PBE+D3(BJ) gives Bi3Te2S (space group P-3m1) a volume per atom of 31.2 Å³/atom.

MACE-MPA-0 (machine-learned potential) predicts that ZnSnO₂ (space group P6̄m2) has a volume per atom of 15.1 Å³/atom.

As measured, PbTiO3 (P4mm) has a volume of 12.67 Å³/atom (158 K, diffraction). RPBE gives lead titanium oxide (space group Amm2) a volume per atom of 13.6 Å³/atom.

GFN1-xTB (tight binding) gives NbSi₄C₅ (space group R3m) a volume per atom of 11.8 Å³/atom.

PBEsol predicts that ZnCo₄Ge₃ (space group R3) has a volume per atom of 11.9 Å³/atom.

LDA gives Ga₃As₂Sb (space group P3m1) a volume per atom of 24.1 Å³/atom.

Measurements on unstrained HfSiO4 (I41/amd) find a volume of 10.73 Å³/atom (diffraction). PBEsol predicts that HfSiO4 (space group F-43m) (-0.75% biaxial strain in the (001) plane) has a volume per atom of 22.8 Å³/atom.

PET-OMat-S (machine-learned potential) predicts that Ti4Co5Ni (space group P4/mmm) (+0.8% uniaxial strain along [100]) has a volume per atom of 12.7 Å³/atom.

PET-OMat-S (machine-learned potential) predicts that AuNaBr₂ (space group R3̄m) has a volume per atom of 26.2 Å³/atom.

MACE-MPA-0+D3(BJ) (machine-learned potential) predicts that ordered NaCl₀.₇₅Br₀.₂₅ (space group I4/mmm) (+1.5% biaxial strain in the (100) plane) has a volume per atom of 23.4 Å³/atom.

PBEsol gives Sr₃SiSe (space group P3m1) (at 1 GPa) a volume per atom of 31.8 Å³/atom.

rev-vdW-DF2 gives NbNBr (space group Pmn2₁) (+1% uniaxial strain along [100]) a volume per atom of 21.5 Å³/atom.

PET-MAD-S 1.6 (machine-learned potential) gives Ag5NiSn2 (space group Pmm2) a volume per atom of 17.8 Å³/atom.

PBEsol predicts that ordered In₀.₅GaAl₀.₅O₃ (space group R3) (R3 order with 23% unlike pairs) has a volume per atom of 10.1 Å³/atom.

Experimentally, BaZrO3 (Pm-3m) has a volume of 14.73 Å³/atom (diffraction). LDA gives cubic barium zirconium oxide a volume per atom of 14.3 Å³/atom.

PBE predicts that ordered W₀.₅Mo₀.₅O₃ (space group Cmm2) (started as Cmm2 (form 1)) has a volume per atom of 14.4 Å³/atom.

PBE predicts that AuGaGeTe4 (space group Ama2) has a volume per atom of 32.5 Å³/atom.

CHGNet 0.3.0 (machine-learned potential) predicts that rutile palladium(IV) oxide (at 2 GPa) has a volume per atom of 11.1 Å³/atom.

PBE+U predicts that LiGaVO4 (space group C2/c) has a volume per atom of 10.6 Å³/atom.

PET-OMAD-S (machine-learned potential) gives Mo₃ZrC₂N₂ (space group P3̄m1) (+3% biaxial strain in the (11-20) plane) a volume per atom of 11.1 Å³/atom.

In the lab, MnPd (P4/mmm) shows a volume of 14.84 Å³/atom (diffraction). PBEsol gives MnPd (space group P4/mmm) (remark: not the ground state) a volume per atom of 14.4 Å³/atom.

Experiment gives SBr (Aea2) a volume of 30.02 Å³/atom (diffraction). PET-OMAD-S+D3(BJ) (machine-learned potential) predicts that SBr (space group Aea2) has a volume per atom of 24.8 Å³/atom.

Measurements on GaSe (P63/mmc) find a volume of 24.24 Å³/atom (diffraction). r2SCAN+D4 gives gamma-GaSe (space group R3m) a volume per atom of 24.8 Å³/atom.

MACE-MPA-0 (machine-learned potential) predicts that NiFe₂Pt₃ (space group Pmm2) has a volume per atom of 13.9 Å³/atom.

Measurements on unstrained TiO2 (P42/mnm) find a volume of 10.39 Å³/atom (diffraction). Buckingham (force field) gives titanium(IV) oxide (space group Fd3̄m) (+2.25% biaxial strain in the (001) plane) a volume per atom of 25.6 Å³/atom.

revPBE predicts that BeBaTe₂ (space group R3̄m) has a volume per atom of 31.5 Å³/atom.

PBE gives CaAl2Si2-type Mg₂BaAs₂ a volume per atom of 27.4 Å³/atom.

In experiments on Na (Im-3m), the volume is 37.71 Å³/atom (5 K, diffraction). PET-OMat-S (machine-learned potential) predicts that elemental sodium (space group Im3̄m) has a volume per atom of 36.9 Å³/atom.

PET-OMat-S (machine-learned potential) gives ordered ZnS₀.₇₅Se₀.₂₅ (space group Pm) a volume per atom of 21.0 Å³/atom.

GFN1-xTB (tight binding) gives ordered InP₀.₅As₀.₅ (space group Fdd2) a volume per atom of 27.2 Å³/atom.

PBE gives CuAu-ordered Ga₀.₅Al₀.₅As a volume per atom of 24.1 Å³/atom.

rigid-ion Morse (force field) gives ordered Mg₀.₅Zn₀.₅SnO₃ (space group R3) (at 6 GPa) a volume per atom of 10.9 Å³/atom.